## BaCu₃O₄ (space group Cmmm)
r2SCAN results
near-Fermi-level density of states (DOS, window half-width ≈ 0.2 eV): 0.385 states/eV per atom
maximum spin magnetic moment on a single atom: 0.000 μB

## TiAl3-type VPt₃, [001] axis strained uniaxially by -3%
PBEsol+SOC results
magnetic moment: 0.08 μB per atom
experiment: unstrained VPt3 (I4/mmm): saturation moment per atom 0.025 μB (4.2 K, high-field magnetization to 150 kOe)

## Mg4CdTe5 (space group P3m1)
PET-MAD-S 1.6 (machine-learned potential) results
heat of formation: -0.98 eV per atom

## Hf₃Si₅C₈ (space group P3m1)
SCAN results
remark: doubtful: the smearing may have much effect on the result
directionally averaged hole effective mass (harmonic mean): 1.430 m_0

## BaZnSb2 (space group I4/mmm)
HSE06 results
near-Fermi-level density of states (DOS, window half-width ≈ 0.2 eV): 0.109 states/eV per atom

## LiAgAlInS₄ (space group I4̄)
r2SCAN results
average volume per atom: 22.0 A^3/atom

## rutile magnesium fluoride, biaxially strained by +3% in the (110) plane
PBEsol results
remark: without LO-TO splitting
highest optical phonon frequency at Γ: 481 cm^-1
experiment: unstrained MgF2 (P42/mnm): highest zone-centre phonon 515 cm⁻¹ (polarized Raman scattering at room temperature)

## In₂GaB₂N₅ (space group Cm)
HSE06 results
calculated band gap Eg: 2.19 eV

## TaMo2Se6 (space group Cm), -1.6% biaxial strain in the (001) plane
OFR2 results
near-Fermi-level density of states (DOS, window half-width ≈ 0.2 eV): 0.419 states/eV per atom

## LaNi₄Ge (space group Cmmm)
RPA@r2SCAN results
remark: doubtful: it includes the strain energy of another functional's geometry
heat of formation: -0.39 eV per atom

## lead(II) sulfide (PbS) (space group Amm2), biaxially strained by +1.5% in the (001) plane
sX-LDA results
calculated lowest direct band-gap energy E_dir: 0.825 eV
experiment: unstrained PbS (rocksalt, Fm-3m): smallest direct gap 0.41 eV (300 K, direct)

## Zr₃Ru₃Si₂Ge (space group P6̄2c)
PBEsol results
near-Fermi-level density of states (DOS, window half-width ≈ 0.4 eV): 0.499 states/eV per atom
max. Γ phonon freq. (computed cell): 418.4 cm^-1
relative energy taking the P6̄2m atomic ordering with 50% unlike-species pairs as zero: -52.05 meV/atom

## Li3La3Pd2PtSi3 (space group Imm2)
r2SCAN results
heat of formation: -0.67 eV per atom

## GdCu₂Al₃ (space group P6/mmm)
HSE06 results
remark: doubtful: it includes the strain energy of another functional's geometry
heat of formation: -0.46 eV per atom

## Hf₅TiRh₈In₂ (space group P2/m)
HSE06 results
near-Fermi-level density of states (DOS, window half-width ≈ 0.4 eV): 0.492 states/eV per atom

## UIr₆Ge₆ (space group P6/mmm)
rVV10 results
remark: not the ground state
magnetic moment: 0.16 μB per atom

## HgZn6S7 (space group R3m)
HSE06 results
calculated lowest direct band-gap energy E_dir: 2.006 eV

## Ga2BP2As (space group I-4m2)
PBEsol results
bulk modulus B0: 98 GPa

## Mn₂Ir₄TlAl (space group P4/mmm)
r2SCAN results
remark: not the ground state
magnetic moment: 0.92 μB per atom

## LuInPbCl₆ (space group P312)
HSE06 results
calculated band gap Eg: 4.70 eV

## PtAuF₄ (space group C2/m)
rMS-RPBEl results
near-Fermi-level density of states (DOS, window half-width ≈ 0.2 eV): 1.205 states/eV per atom

## Zr₂NbSnS₈ (space group P2/m)
r2SCAN+D3(BJ) results
bulk modulus B0: 39 GPa

## Ti₂AuAg (space group Pmma)
PBEsol results
calculated band gap Eg: 0.00 eV

## Ti2Ta2Ru2Co3Ni3 (space group P1)
HSE12s results
near-Fermi-level density of states (DOS, window half-width ≈ 0.4 eV): 0.760 states/eV per atom

## Hf2Co2Cu (space group P4/mbm), on the lattice of Hf2Co2Au
AM05 results
calculated band gap Eg: 0.00 eV

## TiNiAl₄ (space group I2₁2₁2₁)
r2SCAN+rVV10 results
near-Fermi-level density of states (DOS, window half-width ≈ 0.4 eV): 0.484 states/eV per atom

## C6H8In2O4 (space group P-1)
HSE06+D3(BJ) results
calculated band gap Eg: 4.12 eV

## Rh3Co4Ni (space group Pmm2)
SevenNet-0 (machine-learned potential) results
bulk modulus B0: 202 GPa

## L21 MnCo₂Al, biaxially strained by +1.5% in the (001) plane
PBEsol+DMFT results
largest long-lived d-shell local moment in the paramagnetic state: 3.191 μB
largest equal-time local magnetic moment of any d shell: 3.425 μB

## Hf2TiNiSi4 (space group Pmm2)
PBEsol+DMFT results
calculated band gap Eg: 0.00 eV

## molybdenum diphosphide (MoP₂) (space group Cmc2₁)
SG4 results
calculated band gap Eg: 0.00 eV
experiment: band gap 0 eV (orthorhombic Cmc21, metallic, no gap)

## TaNbC₂ (space group P6̄m2), external pressure of 5 GPa
PET-OMAD-S (machine-learned potential) results
lowest zone-center optical phonon frequency (negative if imaginary): 153.2 cm^-1